First-principles data

Al2Sc3N5 (space group R-3m) ((0001) plane strained biaxially by +2.4%) was studied in PBEsol, where its strain energy equals 18.37 meV/atom and its mean in-plane stress σ∥ (positive = tensile) equals 12.00 GPa. Within r²SCAN, Ga5InSbAs5 (space group P3m1) ((0001) plane strained biaxially by -1%) is found to have an a-axis length of 4.075 angstrom, a c lattice constant of 20.28 angstrom, a mass density of 5.466 g/cc, a mean distance to the closest neighbouring atom of 2.470 angstrom, a shortest In nearest-neighbour distance of 2.568 angstrom and a maximum distance from In to its first-shell neighbors of 2.811 angstrom. Within PBE, ZnTlY3P4 (space group P-43m) is found to have an a-axis length of 6.479 angstrom, a mass density of 4.032 g/cc, a mean distance to the closest neighbouring atom of 2.639 angstrom, a shortest Zn nearest-neighbour distance of 2.496 angstrom and a maximum distance from Zn to its first-shell neighbors of 2.496 angstrom. Within LAK, NiHfGe2 (space group Pmn21) is found to have a N(E) within ~0.2 eV of EF of 0.357 states/eV per atom. Within PBEsol, NbScSr2O6 (space group Amm2) is found to have a compression modulus of 140 GPa. Zr2V2C3N (space group R-3m) was studied in PBEsol, where its mass density equals 6.538 g/cc, its mean distance to the closest neighbouring atom equals 2.178 angstrom, its a-axis length equals 3.124 angstrom, its c lattice constant equals 30.15 angstrom and its ⟨d⟩ from the V site to its 6 NNs equals 2.121 angstrom. monoclinic LaTaO4 (space group P21/c) was studied in PBE, where its mean atomic volume equals 14 A^3/atom. Experiment gives it a volume of 13.59 Å³/atom (diffraction). Within PBE+D3, Ga3InP3As (space group P3m1) is found to have a calculated Eg of 0.8 eV. Al10WTa (space group P312) (uniaxial [11-20] strain of +2.4%) was studied in r²SCAN (remark: doubtful), where its N(E) within ~0.4 eV of EF equals 0.271 states/eV per atom. Within PBE, SnSi3Ge4 (space group Amm2) is found to have a mean atomic volume of 24 A^3/atom. cubic barium metatitanate was studied in MACE-MPA-0 (machine-learned potential), where its relative total energy (Amm2 phase taken as zero) equals 12.05 meV/atom. YbGeP2 (space group P3m1) (at p = 2 GPa) was studied in LDA (remark: doubtful), where its N(E) within ~0.2 eV of EF equals 0.897 states/eV per atom. ZnFe5O8 (space group F-43m) (uniaxial [111] strain of +1%) was studied in PBEsol (remark: not the ground state), where its a-axis length equals 8.076 angstrom, its mass density equals 5.960 g/cc, its mean distance to the closest neighbouring atom equals 1.914 angstrom, its shortest O nearest-neighbour distance equals 1.901 angstrom, its maximum distance from O to its first-shell neighbors equals 1.943 angstrom and its mean strain normal to the load axis equals -0.430 %. TaMoN2 (space group P-6m2) was studied in SCAN, where its mean atomic volume equals 10 A^3/atom. CuCoGe2 (space group Pmn21) ((100) plane strained biaxially by -1%) was studied in PBEsol, where its N(E) within ~0.2 eV of EF equals 0.390 states/eV per atom, its strain energy equals 1.252 meV/atom and its mean in-plane stress σ∥ (positive = tensile) equals -1.320 GPa. A nanosheet of diarsenic tritelluride (As2Te3) (uniaxial ε = +1.5% along the shortest lattice translation) was studied in HSE06, where its calculated Eg equals 1.0 eV. WMoMnB2 (space group Cmmm) (-2.25% biaxial strain in the (001) plane) was studied in PET-OMat-S (machine-learned potential), where its mean atomic volume equals 10 A^3/atom. Nb2AsP (space group Imm2) ((001) plane strained biaxially by -0.8%) was studied in PBEsol, where its a-axis length equals 3.328 angstrom, its lattice parameter b equals 3.375 angstrom, its c lattice constant equals 11.54 angstrom, its mass density equals 7.476 g/cc, its mean distance to the closest neighbouring atom equals 2.533 angstrom and its shortest As nearest-neighbour distance equals 2.577 angstrom. Zn3Cd3STe5 (space group Cm) was studied in LDA, where its mean atomic volume equals 29 A^3/atom. Al2NP (space group P3m1) was studied in PBEsol, where its Voigt–Reuss–Hill shear modulus equals 55.20 GPa, its Hill Young's modulus EH equals 143.1 GPa, its c11 equals 184.5 GPa, its c12 equals 82.81 GPa, its c13 equals 66.93 GPa and its c33 equals 256.2 GPa. Within PET-OMat-S (machine-learned potential), V3RuO8 (space group Pmmm) (remark: doubtful: it relaxed to a cell whose proportions differ from the given one's by over 8%) is found to have a compression modulus of 227 GPa. Within PBEsol, Ca3SrF8 (space group Pm-3m) is found to have a lowest Γ-point phonon frequency excluding acoustic modes (imaginary reported as negative) of 117.9 cm-1, a mean high-frequency relative permittivity of 2.307, a static refractive index n(0) averaged over directions of 1.519 and an optical birefringence (extraordinary minus ordinary) of 0.000. Within PBE+D3(BJ), InB3N2As2 (space group Imm2) is found to have a formation energy from the elements of 0.4 eV/atom. Sr2CP2Cl2 (space group C2/m) was studied in PBE, where its mean atomic volume equals 28 A^3/atom. Within r²SCAN, ZrScH4 (space group R-3m) (lattice fixed to that of ScTiH4) is found to have a N(E) within ~0.2 eV of EF of 0.186 states/eV per atom. InAuO2 (space group P63/mmc) was studied in SevenNet-0 (machine-learned potential), where its formation energy from the elements equals -1.0 eV/atom. Within PBEsol, scandium orthotantalate (ScTaO4) (space group Cmmm) (lattice fixed to that of YTaO4) is found to have a mean distance to the closest neighbouring atom of 2.053 angstrom and a ⟨d⟩ from the Sc site to its 6 NNs of 2.193 angstrom. Sr2FeOsO6 (space group P4/mmm) was studied in PBE, where its calculated Eg equals 0.0 eV. Within HSE06@PBE, a nanosheet of As4S3Se3 (lattice fixed to that of Sb4S3Se3) (remark: doubtful) is found to have an electron affinity χ of 5.0 eV. Within PBEsol, orthorhombic NiGe (space group Pnma) (+1.6% uniaxial strain along [100]) is found to have an a-axis length of 5.415 angstrom, a lattice parameter b of 3.399 angstrom, a c lattice constant of 5.729 angstrom, a mass density of 8.274 g/cc, a mean distance to the closest neighbouring atom of 2.330 angstrom and a shortest Ge nearest-neighbour distance of 2.330 angstrom. Experiment gives NiGe (Pnma) a = 5.381, b = 3.428, c = 5.811 Å (on the paper's own axes). Within rev-vdW-DF2, Mo3WSe2Te6 (space group P3m1) (uniaxial [1-100] strain of +3%) (remark: doubtful) is found to have a hole effective mass (harmonic mean over directions) of 1.418 mₑ. Within PBE, L12 Fe3Pt (space group Pm-3m) is found to have a mean atomic volume of 13 A^3/atom. Experiment gives it a volume of 12.97 Å³/atom (diffraction).